Ag₃Cu₂AuIn₂ (#25) was studied in LDA (remark: doubtful: it includes the strain energy of another functional's geometry), where its energy relative to the composition-weighted average of Ag₃Cu₃In₂ and Ag₃Au₃In₂ in their Pmm2 forms equals -10.02 meV per atom.

Within LDA, a neutral missing Cd atom (v_Cd) in CdZnSe₂ (#115) (32 atoms/cell) (remark: doubtful: the moment doesn't fit the electron count, so bands are partly filled on this k-mesh) is found to have a theoretical largest energy gap near the Fermi level of 0.814 eV and a theoretical energy gap between occupied and unoccupied states of 0.000 eV. In the lab, undoped CdZnSe2 (alloy, F-43m) shows a band gap of 2.1 eV (experimental value quoted from Adachi's 2009 compilation).

Within r²SCAN, the (11-20) surface of Ga2S3 (R-3) (9.3 Å film) (remark: doubtful: the cells may differ in a second way, such as a distortion that only some of them made, so their differences needn't come from the stated change) is found to have a nearest-neighbor distance averaged over all atoms of 2.278 Å, a geometric slab thickness excluding atomic radii of 8.907 Å and a shortest interatomic distance d_min of 2.199 Å.

Substitutional Ga on the Ti site (Ga_Ti) in rutile (TiO₂) (+1.2% (001) epitaxial strain, dopant fraction 1/8) was studied in GGA-PBEsol, where its substitution energy equals 5.5 eV.

Within GGA-PBE, Co₂GeSi (#4) is found to have a lattice parameter a of 4.536 Å, a b of 4.537 Å, a unit-cell edge length c of 4.551 Å, a density of 7.752 g/cm³, a nearest-neighbor distance averaged over all atoms of 2.345 Å and a lattice angle β of the conventional cell of 90.61 degrees.

Substitutional Sb on the Se site (Sb_Se) in PtSe (#131) (1 out of 16) was studied in GGA-PBEsol, where its substitution energy equals 1.2 eV.

NbVO5 (Cc) was studied in HSE06, where its theoretical largest energy gap near the Fermi level equals 3.327 eV and its theoretical energy gap between occupied and unoccupied states equals 3.327 eV.

In₂AlSb₃ (#119) was studied in GGA-PBEsol, where its V/N equals 33 Å3/atom.

Within PW91, a (112̄0) slab of Ga₂AlP₃ (#156) (t_film = 7.7 Å) is found to have an E_vac − E_CBM of 4.3 eV.

Within r²SCAN, a neutral missing C atom (v_C) (4-fold site) in PbSi₄C₅ (#82) (30 atoms per supercell, pure elements as reference) (remark: doubtful: it includes the strain energy of another functional's geometry) is found to have a formation energy of 5.1 eV.

MgTa₂O₆ (#38) was studied in GGA-PBEsol, where its density equals 5.198 g/cm³, its nearest-neighbor distance averaged over all atoms equals 1.874 Å, its lattice parameter a equals 5.492 Å, its b equals 5.513 Å and its unit-cell edge length c equals 10.18 Å.

Within LDA, a (112̄0) slab of HfZr (#187) (t_film = 9.5 Å) is found to have a theoretical energy band gap of 0.0 eV.

A (100) slab of Co₂HfSi₂ (#139) (t_film = 5.5 Å) was studied in GGA-PBE (remark: doubtful: it includes the strain energy of another functional's geometry), where its γ_surf equals 2.6 J m-2.

SiGe (#6) was studied in r²SCAN (remark: doubtful: it includes the strain energy of another functional's geometry), where its formation energy from the elements equals 0.0 eV atom⁻¹.

Within PBE+D3(BJ), substitutional B on the Be site (B_Be) in BeZnO₂ (#156) (1 out of 9) is found to have a theoretical largest energy gap near the Fermi level of 1.951 eV and a theoretical energy gap between occupied and unoccupied states of 0.000 eV.

A (110) slab of stishovite (SiO₂) (#136) (t_film = 5.9 Å) was studied in GGA-PBE, where its theoretical minimum vertical band gap equals 4.125 eV. In the lab, bulk SiO2 (P42/mnm) shows an optical gap of 8.75 eV (single crystal, 290 K, optical absorption threshold).